Calculated properties

Crystal & Symmetry & System & measured & Method & Remark & Result \\
\hline
Ag₃Hg₃P₂ & Pmmm & - & - & DFT (PBEsol) & - & ΔE_f 0.37 eV atom⁻¹ \\
TiMg₂GeO₆ & R3 & - & - & DFT (PBEsol) & - & hole effective mass m_h* harmonically averaged over directions 1.541 m_0 \\
rock-salt YN & Fm-3m & -0.8% biaxial strain in the (001) plane & unstrained YN (Fm-3m): volume = 14.65 Å³/atom (diffraction) & DFT (r2SCAN) & - & volume 14.5 A^3/atom \\
NbTiC & R3m & - & - & MACE-MPA-0 (machine-learned potential) & - & volume 13.7 A^3/atom \\
TiZrI₈ & C2 & biaxially strained by -1.5% in the (100) plane & - & DFT-LDA & - & strain energy 2.398 meV atom⁻¹; direction-averaged in-plane stress σ_ip (positive for tension) -0.675 GPa \\
CaCo2O4 & Pnma & - & - & PBE+U & - & net magnetic moment μ 0.00 μB/atom \\
Bi₂AlIn & P3m1 & - & - & SevenNet-l3i5 (machine-learned potential) & - & isotropic shear modulus μ (Hill approximation) 8.69 GPa; E_Hill 23.94 GPa; elastic constant C11 44.86 GPa; elastic constant C12 29.66 GPa; elastic constant C13 24.28 GPa; elastic constant C33 48.48 GPa \\
Fe3Co2Ni & P2/m & +1% biaxial strain in the (100) plane & - & MEAM (force field) & - & strain energy 2.594 meV atom⁻¹; direction-averaged in-plane stress σ_ip (positive for tension) 3.505 GPa \\
TiZrBa₂O₆ & Fm-3m & biaxially strained by +1% in the (001) plane & - & DFT (PBEsol) & - & strain energy 2.682 meV atom⁻¹; direction-averaged in-plane stress σ_ip (positive for tension) 3.397 GPa \\
ZnGa2Se4 & I-4 & on the lattice of CdGa2Se4 & - & DFT (r2SCAN) & - & average distance from each atom to its closest neighbor 2.453 Å; mean Zn-site bond distance (CN = 4) 2.521 Å \\
WNbS₄ & P-6m2 & biaxially strained by +1.5% in the (0001) plane & - & DFT-LDA & - & density of states within about 0.2 eV of the Fermi energy 0.444 states/eV per atom \\
MoZrC₂ & P4/mmm & - & - & DFT (PBEsol) & - & ΔE_f -0.40 eV atom⁻¹ \\
PbSi & F-43m & - & - & PET-OMAD-S (machine-learned potential) & - & ΔE_f 0.45 eV atom⁻¹ \\
In2Al2GaP5 & C2 & - & - & DFT (PBEsol) & - & mean P-site bond distance (CN = 4) 2.434 Å \\
Pb₅S₃Te₂ & R-3m & biaxially strained by +1.6% in the (0001) plane & - & DFT (PBE) & - & volume 30.7 A^3/atom \\
CuPdCo & P-3m1 & - & - & EAM (force field) & without LO-TO splitting & highest phonon wavenumber at q = 0 (without LO–TO splitting) 274 cm-1 \\
Mo₃WTe₈ & Pmm2 & -1% axial strain in the [001] direction & - & rev-vdW-DF2 & - & strain energy 0.998 meV atom⁻¹; applied uniaxial stress (σ > 0 for tension) -1.217 GPa \\
Bi₃SbTe₆ & - & two-dimensional (2D) nanosheet, uniaxial strain of +2.4% parallel to the shortest primitive vector & - & revPBE+D3(BJ) & - & EA 4.33 eV \\
TiHfGe₂ & Pmmn & - & - & DFT (PBEsol) & - & ΔE_f -0.54 eV atom⁻¹ \\
CoZnO2 & P3m1 & P3m1 order with 17% unlike pairs & - & DFT (PBE) & doubtful & density of states within about 0.4 eV of the Fermi energy 0.464 states/eV per atom; near-E_F spin polarization -66.59 % \\
GaIn₃N₄ & Pm & biaxially strained by +1% in the (001) plane & - & PBEsol+D3(BJ) & - & strain energy 1.996 meV atom⁻¹; direction-averaged in-plane stress σ_ip (positive for tension) 2.196 GPa \\
rocksalt mercury(II) telluride & Fm-3m & - & HgTe (F-43m): volume = 34.01 Å³/atom (diffraction) & PET-OMAD-S (machine-learned potential) & - & volume 27.0 A^3/atom \\
MoSTe & - & sheet & - & DFT (PBEsol) & doubtful & EA 4.76 eV \\
GeSiO₄ & Fmmm & at a pressure of 6 GPa & - & DFT (PBE) & - & computed smallest direct gap 4.074 eV \\
NbTiPb₂O₆ & P4/mmm & - & - & LAK & - & density of states within about 0.2 eV of the Fermi energy 0.238 states/eV per atom \\
AlScN₂ & Pna2₁ & biaxially strained by -0.75% in the (100) plane & - & DFT-LDA & - & hole effective mass m_h* harmonically averaged over directions 0.769 m_0 \\
zinc aluminate spinel & Fd-3m & - & volume = 9.46 Å³/atom (diffraction) & rigid-ion Morse (force field) & - & volume 9.3 A^3/atom \\
VHf₃CN₃ & I4mm & - & - & MACE-MPA-0 (machine-learned potential) & without LO-TO splitting & highest phonon wavenumber at q = 0 (without LO–TO splitting) 556 cm-1 \\
TiSi (titanium monosilicide) & Cmmm & -1.2% axial strain in the [001] direction & - & MACE-MPA-0 (machine-learned potential) & - & lowest optical-branch frequency at the BZ center (negative for an imaginary mode) 150.2 cm-1 \\
TiSiO4 & Cmmm & +1.6% biaxial strain in the (010) plane, other dimensions held & - & DFT (PBE) & - & average distance from each atom to its closest neighbor 1.865 Å; shortest O–neighbor distance in the first coordination shell 1.835 Å; longest O bond length in the first coordination shell 2.024 Å \\
BiSbTe₃ & - & two-dimensional (2D) nanosheet, biaxially strained in plane by -0.75% & - & HSE06@PBE & - & EA 3.95 eV \\
antifluorite dilithium oxide & - & biaxially strained by +2.4% in the (110) plane & - & PET-MAD-S 1.6 (machine-learned potential) & - & strain energy 6.019 meV atom⁻¹; direction-averaged in-plane stress σ_ip (positive for tension) 4.826 GPa \\